First-principles data

Compound & Symmetry & System & Method & Remark & Result & expt. \\
\hline
monoclinic yttrium niobate & - & Sr atom occupying a Nb lattice site, 1/4 substitution & DFT (LDA) & - & calculated widest gap in the density of states around EF 2.611 eV; calculated E_LUMO − E_HOMO 0.000 eV & YNbO4 (C2/c): optical gap = 4.4 eV (at an unstated temperature, from Tauc plots of transmittance, on a single crystal) \\
ScPd7As2 & I4/mmm & - & HISS & - & density of states N(E) averaged over approximately EF ± 0.2 eV 0.319 states/eV per atom & - \\
HfZrCTe & P-3m1 & (11-20) face, 5.2 Å thick layer & DFT (r2SCAN) & - & E_surf 1.66 J/m^2 & - \\
niobium gallium carbide & R-3m & - & DFT-PBEsol & - & density of states N(E) averaged over approximately EF ± 0.4 eV 0.461 states/eV per atom & - \\
Dy2CuGa & P4/mmm & - & DFT (LDA) & not the ground state & density of states N(E) averaged over approximately EF ± 0.2 eV 6.600 states/eV per atom; mean carrier speed at the Fermi energy 0.442 10⁵ m/s; spin polarisation near the Fermi level -89.17 %; highest spin magnetic moment among all atomic sites 4.654 μ_B & - \\
Ti4InGeN2 & P-6m2 & S atom occupying a N lattice site, 1/8 substitution & DFT-PBEsol & - & substitutional energy 2.27 eV & - \\
SrPtAu11 & P-1 & neutral H interstitial, 26 atoms per supercell, pure elements as reference & DFT-PBEsol & - & formation energy E_f 0.28 eV & - \\
Hf2CN & P4/nmm & (100) face, 4.8 Å thick layer & DFT-PBEsol & - & E_surf 3.66 J/m^2 & - \\